At the r2SCAN meta-GGA level, K4Au2O (P-62m) shows a volume of 30.7 Å³ per atom. At the r2SCAN meta-GGA level, BaInO2F (P4/mmm) shows a volume of 15.3 Å³ per atom. At the r²SCAN+rVV10 level, CsReCl4 (P4/mmm) shows a volume of 38.3 Å³ per atom. According to r2SCAN meta-GGA, Rh3TiTe6 (P-31c) has a volume of 24.0 Å³ per atom. At the DFT-LDA level, Lu<sub>3</sub>InO<sub>6</sub> (R-3) shows a volume of 13.2 Å³ per atom. At the GGA-PBE level, Hf2MoRe3 (P63/mmc) shows a volume of 17.6 Å³ per atom. At the r2SCAN meta-GGA level, triiron phosphide (I-4) shows a volume of 11.4 Å³ per atom. When FeInO3 (P63/mmc) is measured, the volume is 11.67 Å³/atom (296 K, diffraction). According to r²SCAN+U, FeInO<sub>3</sub> (R3m) has a volume of 11.8 Å³ per atom. At the GGA-PBE level, CsTaTe3 (P63/mmc) shows a volume of 38.1 Å³ per atom. At the r2SCAN meta-GGA level, BaSnN<sub>2</sub> (P2<sub>1</sub>2<sub>1</sub>2<sub>1</sub>) (spin polarization neglected) shows a volume of 18.4 Å³ per atom. At the PBE0 level, RbTl<sub>4</sub>F<sub>5</sub> (C2) shows a volume of 32.7 Å³ per atom. According to r2SCAN meta-GGA, USeS (P-62m) has a volume of 22.2 Å³ per atom.